As measured, KO4Cl (F-43m) at ambient pressure has a volume of 17.37 Å³/atom (diffraction). When KO4Cl (F-43m) (at 3 GPa) is calculated with PBE+D3, the average volume per atom is 16.1 Å^3/atom. When monoclinic TaNb₃As₂P₂ (Cm) (-1% (001) biaxial strain) is calculated with PET-OMat-S (machine-learned potential), the average volume per atom is 16.8 Å^3/atom. We ran PET-OMAD-S (machine-learned potential) on tetragonal Ta₃W₂C₅ (I4/mmm) (+1.6% (001) biaxial strain) and found that its average volume per atom is 10.9 Å^3/atom. When orthorhombic GaVO₄ (Cmmm) is calculated with DFT-PBEsol, the average volume per atom is 9.9 Å^3/atom. When rhombohedral Si₅Ge₂Sn₃ (R3m) (external pressure of 6 GPa) is calculated with DFT-PBEsol, the average volume per atom is 22.6 Å^3/atom. When trigonal LiNiOS (P3m1) is calculated with DFT-PBE, the average volume per atom is 11.7 Å^3/atom. We ran PET-MAD-S 1.6+D3(BJ) (machine-learned potential) on monoclinic Sb₂SSeI₂ (P2₁/m) (ε_[001] = -2.4%, uniaxial) and found that its average volume per atom is 30.7 Å^3/atom. When tetragonal Fe₃Co₂Ni (P4/mmm) is calculated with MACE-MPA-0 (machine-learned potential), the average volume per atom is 11.7 Å^3/atom. We ran PBE+D3 on Sn6C5Ge (P3m1) (at 4 GPa) and found that its average volume per atom is 17.6 Å^3/atom. When CuAu-I GaAlAs₂ is calculated with CHGNet 0.3.0 (machine-learned potential), the average volume per atom is 23.7 Å^3/atom. In experiments on C (R-3m), the volume is 8.74 Å³/atom (diffraction). When 3R graphite (C) is calculated with vdW-DF-cx, the average volume per atom is 8.6 Å^3/atom. When trigonal ZnSiN₂ (P3m1) (ε_[0001] = +1%, uniaxial) is calculated with DFT-PBEsol, the average volume per atom is 10.5 Å^3/atom. In experiments on unstrained TaMoN (P4/nmm), the volume is 12.34 Å³/atom (diffraction). We ran DFT-PBEsol on tetragonal TaMoN (P4/nmm) (-0.75% (110) biaxial strain) and found that its average volume per atom is 12.0 Å^3/atom. In experiments on LuN (Fm-3m), the volume is 13.53 Å³/atom (diffraction). When NaCl-type LuN is calculated with LAK, the average volume per atom is 13.5 Å^3/atom. As measured, MgO (Fm-3m) at ambient pressure has a volume of 9.34 Å³/atom (296 K, diffraction). We ran DFT-PBE on rock salt MgO (external pressure of 4.5 GPa) and found that its average volume per atom is 9.4 Å^3/atom. When rhombohedral Eu₂OSe (R-3m) is calculated with SevenNet-0 (machine-learned potential), the average volume per atom is 22.3 Å^3/atom. We ran DFT-PBEsol on rhombohedral Nb₅CN₄ (R-3m) (external pressure of 3 GPa) and found that its average volume per atom is 10.5 Å^3/atom. We ran PET-OMat-S+D3(BJ) (machine-learned potential) on BiSb3S6 (R3m) and found that its average volume per atom is 24.3 Å^3/atom. When unstrained Pb3O4 (P42/mbc) is measured, the volume is 18.20 Å³/atom (293 K, diffraction). We ran PET-OMAD-S (machine-learned potential) on Pb3O4 (P42/mbc) (-1% uniaxial strain along [100]) and found that its average volume per atom is 18.7 Å^3/atom. Measurements on TiCu (P4/nmm) at ambient pressure find a volume of 14.22 Å³/atom (diffraction). We ran DFT (LDA) on gamma-TiCu (external pressure of 12 GPa) and found that its average volume per atom is 12.5 Å^3/atom. When rhombohedral PdHfO₃ (R-3) (ε_[0001] = +3%, uniaxial) is calculated with DFT-PBE, the average volume per atom is 13.0 Å^3/atom. We ran PET-OMat-S+D3(BJ) (machine-learned potential) on orthorhombic CsRbIn₂BrCl₅ (Imm2) and found that its average volume per atom is 33.9 Å^3/atom. When Cs3Rb2Br2I3 (I4/mmm) (+2.4% uniaxial strain along [001]) is calculated with DFT-PBE, the average volume per atom is 51.2 Å^3/atom. When NaBiTi2O6 (C2/m) is calculated with MACE-MPA-0 (machine-learned potential), the average volume per atom is 15.9 Å^3/atom. Experiment gives PbTiO3 (P4mm) at ambient pressure a volume of 12.67 Å³/atom (158 K, diffraction). We ran DFT-PBE on tetragonal PbTiO₃ (I4/mcm) (external pressure of 4 GPa) and found that its average volume per atom is 12.2 Å^3/atom. We ran PET-OMat-S (machine-learned potential) on tetragonal Hf₂TiN₃ (I4/mmm) and found that its average volume per atom is 11.1 Å^3/atom. When tetragonal Ge₂ZrHfO₆ (P4/mmm) is calculated with DFT-r2SCAN, the average volume per atom is 13.7 Å^3/atom. When trigonal CrTiHfN₃ (P3m1) is calculated with SevenNet-0 (machine-learned potential), the average volume per atom is 10.3 Å^3/atom. When cubic GdPtHgCd (F-43m) (ε_[111] = +0.8%, uniaxial) is calculated with SevenNet-l3i5 (machine-learned potential), the average volume per atom is 22.2 Å^3/atom. Experiment gives ZnO (P63mc) a volume of 11.90 Å³/atom (298 K, diffraction). We ran PBE+D3(BJ) on tetragonal ZnO (P4₂/mnm) and found that its average volume per atom is 12.7 Å^3/atom. When InAlSb2 (Pmc21) is calculated with DFT (LDA), the average volume per atom is 31.2 Å^3/atom. As measured, unstrained CoSi2 (Fm-3m) has a volume of 12.87 Å³/atom (diffraction). We ran DFT-r2SCAN on fluorite-type CoSi₂ (ε_[111] = -3%, uniaxial) and found that its average volume per atom is 12.5 Å^3/atom.